First-principles data

Within DFT (PBEsol), Y2ZrO5 (C2/c) (+0.75% biaxial strain in the (001) plane) is found to have a theoretical direct gap Eg,dir of 4.376 eV.
Within r2SCAN0, SiGe (P3m1) (+1.5% biaxial strain in the (0001) plane) is found to have a theoretical direct gap Eg,dir of 2.145 eV.
Ga4B3P7 (Cm) (-1.5% uniaxial strain along [001]) was studied in DFT (PBE), where its theoretical direct gap Eg,dir equals 0.705 eV.
HfZr2TiO8 (I-42m) (+3% uniaxial strain along [100]) was studied in GW (G₀W₀@PBE), where its theoretical direct gap Eg,dir equals 5.311 eV.
Within revTPSS, CsGeClI2 (Pmmm) is found to have a theoretical direct gap Eg,dir of 2.061 eV.
wurtzite ZnO (P63mc) (at 4 GPa) was studied in DFT (PBEsol), where its theoretical direct gap Eg,dir equals 0.718 eV. When ZnO (adamantine, P63mc) at ambient pressure is measured, the band gap is 3.3 eV (300 K).
YAlTaNbO8 (P2) (on the lattice of YScTaNbO8) was studied in DFT (PBEsol), where its theoretical direct gap Eg,dir equals 3.462 eV.
Within DFT (r2SCAN), GaAl2Sb3 (Imm2) is found to have a theoretical direct gap Eg,dir of 1.377 eV.
Within PBEsol+D3, LaLuO3 (Pnma) (at 4 GPa) is found to have a theoretical direct gap Eg,dir of 4.067 eV. In experiments on LaLuO3 (perovskite, Pnma) at ambient pressure, the optical gap is 5.6 eV.
A sheet of SnS was studied in HSE03, where its theoretical direct gap Eg,dir equals 1.787 eV.
Within HSE06@PBE, PbSi5N8 (R-3m) (+4.5% biaxial strain in the (0001) plane) is found to have a theoretical direct gap Eg,dir of 1.976 eV.
SnSiO4 (Cmmm) was studied in GW (G₀W₀@PBE), where its theoretical direct gap Eg,dir equals 3.615 eV.
Within HSE03, double perovskite Cs2AgInBr6 (Fm-3m) is found to have a theoretical direct gap Eg,dir of 0.963 eV. Measurements on it find an optical gap of 2.36 eV (powder, diffuse reflectance).
Within HSE06@PBE, SnGeO4 (I-4) (on the lattice of SnSiO4) is found to have a theoretical direct gap Eg,dir of 4.546 eV.
Within GW (G₀W₀@PBE), ScGa2AlN4 (P-42m) (at 8 GPa) is found to have a theoretical direct gap Eg,dir of 4.343 eV.
Within hybrid DFT (HSE06), CaAl2ZrO6 (R32) is found to have a theoretical direct gap Eg,dir of 5.274 eV.
Si2As3PO14 (P1) (-1% biaxial strain in the (001) plane) was studied in RPBE, where its theoretical direct gap Eg,dir equals 2.804 eV.
monoclinic AlNbO4 (on the lattice of GaNbO4) was studied in HSE06@PBE, where its theoretical direct gap Eg,dir equals 5.752 eV.
Within HSE06@PBE, an isolated sheet of GeSb2Te4 (+0.75% biaxial strain in its plane) is found to have a theoretical direct gap Eg,dir of 0.866 eV.
h-BN (P63/mmc) (+3% biaxial strain in the (0001) plane, other dimensions held) was studied in non-SCC DFTB+LJ (tight binding), where its theoretical direct gap Eg,dir equals 3.328 eV. Experiment gives BN (hexagonal (layered), P63/mmc) a smallest direct gap of 6.42 eV (film, 300 K, photocurrent excitation spectroscopy).
A sheet of InS was studied in HSE06@PBE, where its theoretical direct gap Eg,dir equals 2.857 eV.
Within DFT (PBE), LaLuSi2O7 (C2) (+2.25% shear strain between [100] and [010]) is found to have a theoretical direct gap Eg,dir of 4.630 eV.
Within WC, ZrSiC2 (P3m1) is found to have a theoretical direct gap Eg,dir of 0.682 eV.
BaCd2P2 (P-3m1) (on the lattice of BaCd2As2) was studied in hybrid DFT (HSE06), where its theoretical direct gap Eg,dir equals 1.080 eV. When unstrained BaCd2P2 (P-3m1) is measured, the band gap is 1.46 eV (powder, photoluminescence).